compound & symmetry & system & functional & result & experimental value \\
\hline
InBSb2 & R3m & - & PET-MAD-S 1.6 (machine-learned potential) & shear modulus (Hill average) 28.55 GPa; Young's modulus (Hill average) 72.59 GPa; elastic constant C11 77.82 GPa; elastic constant C12 23.89 GPa; elastic constant C13 40.71 GPa; elastic constant C33 137.0 GPa & - \\
barium aluminum tantalate (Ba2AlTaO6) & Fm-3m & - & PBE & shear modulus (Hill average) 93.28 GPa; Young's modulus (Hill average) 234.4 GPa; Poisson's ratio (Hill average) 0.256; longitudinal speed of sound in a polycrystal 6.194 km/s; transverse speed of sound in a polycrystal 3.546 km/s & - \\
InGaSe2 & P-6m2 & - & PBE+D4 & shear modulus (Hill average) 15.88 GPa; Young's modulus (Hill average) 39.57 GPa; elastic constant C11 78.52 GPa; elastic constant C12 23.71 GPa; elastic constant C13 16.34 GPa & - \\
Pt2Co2SiSn3 & Pm & - & PET-OMat-S (machine-learned potential) & shear modulus (Hill average) 45.49 GPa; Young's modulus (Hill average) 121.9 GPa; Poisson's ratio (Hill average) 0.340; longitudinal speed of sound in a polycrystal 4.234 km/s; transverse speed of sound in a polycrystal 2.086 km/s; elastic Debye temperature 267.5 K & - \\
CuCoNb2 & Pm & - & PET-OMat-S (machine-learned potential) & shear modulus (Hill average) 62.82 GPa; Young's modulus (Hill average) 168.9 GPa; Poisson's ratio (Hill average) 0.344; longitudinal speed of sound in a polycrystal 5.504 km/s; transverse speed of sound in a polycrystal 2.683 km/s; elastic Debye temperature 366.6 K & - \\
ScGa2AlO6 & R3 & - & SevenNet-0 (machine-learned potential) & shear modulus (Hill average) 82.92 GPa; Young's modulus (Hill average) 218.3 GPa; elastic constant C11 340.5 GPa; elastic constant C12 163.6 GPa; elastic constant C13 120.9 GPa; elastic constant C33 303.6 GPa & - \\
CoPtGeSi & Pmn2_1 & - & PET-OMat-S (machine-learned potential) & shear modulus (Hill average) 67.59 GPa; Young's modulus (Hill average) 178.3 GPa & - \\
half-Heusler LiZnAs & F-43m & - & vdW-DF-C09 & shear modulus (Hill average) 42.59 GPa; Young's modulus (Hill average) 104.9 GPa; elastic constant C11 112.7 GPa; elastic constant C12 41.34 GPa; elastic constant C44 47.95 GPa & - \\
Hg3SSeTe & P3m1 & - & Stillinger-Weber (force field) & shear modulus (Hill average) 16.77 GPa; Young's modulus (Hill average) 45.31 GPa; elastic constant C11 72.07 GPa; elastic constant C12 39.00 GPa; elastic constant C13 38.13 GPa; elastic constant C33 82.42 GPa & - \\
Nb2MoHfN4 & Pmm2 & - & PET-MAD-S 1.6 (machine-learned potential) & shear modulus (Hill average) 182.5 GPa; Young's modulus (Hill average) 439.1 GPa; Poisson's ratio (Hill average) 0.203; longitudinal speed of sound in a polycrystal 6.985 km/s; transverse speed of sound in a polycrystal 4.265 km/s; elastic Debye temperature 636.7 K & - \\
Al2Ga2ScN5 & C2/m & - & PET-OMat-S (machine-learned potential) & shear modulus (Hill average) 133.7 GPa; Young's modulus (Hill average) 333.0 GPa; Poisson's ratio (Hill average) 0.245; longitudinal speed of sound in a polycrystal 8.624 km/s; transverse speed of sound in a polycrystal 5.012 km/s; elastic Debye temperature 778.5 K & - \\
SnTiCs4Cl12 & P4/mmm & - & PET-MAD-S 1.6 (machine-learned potential) & shear modulus (Hill average) 6.05 GPa; Young's modulus (Hill average) 15.40 GPa; elastic constant C11 21.00 GPa; elastic constant C12 4.47 GPa; elastic constant C13 8.68 GPa; elastic constant C33 15.95 GPa & - \\
SmTe & P63/mmc & started as NiAs type & PET-OMat-S (machine-learned potential) & shear modulus (Hill average) 23.08 GPa; Young's modulus (Hill average) 61.13 GPa; energy relative to the rocksalt structure 2.60 meV/atom; Poisson's ratio (Hill average) 0.325; longitudinal speed of sound in a polycrystal 3.489 km/s; transverse speed of sound in a polycrystal 1.778 km/s & - \\
polar orthorhombic hafnium(IV) oxide & Pca2_1 & - & PBEsol & shear modulus (Hill average) 118.9 GPa; Young's modulus (Hill average) 304.4 GPa & HfO2 (P21/c): shear modulus = 109.2 GPa (powder, sonic resonance at room temperature), Young's modulus = 283.6 GPa (powder, sonic resonance at room temperature) \\
AlGa2InO6 & R3 & - & MACE-MPA-0 (machine-learned potential) & shear modulus (Hill average) 83.64 GPa; Young's modulus (Hill average) 217.8 GPa; elastic constant C11 335.5 GPa; elastic constant C12 155.0 GPa; elastic constant C13 103.8 GPa; elastic constant C33 275.9 GPa & - \\
GaInSb2 & P3m1 & - & PET-OMat-S (machine-learned potential) & shear modulus (Hill average) 20.94 GPa; Young's modulus (Hill average) 53.31 GPa; elastic constant C11 68.30 GPa; elastic constant C12 27.87 GPa; elastic constant C13 19.27 GPa; elastic constant C33 82.87 GPa & - \\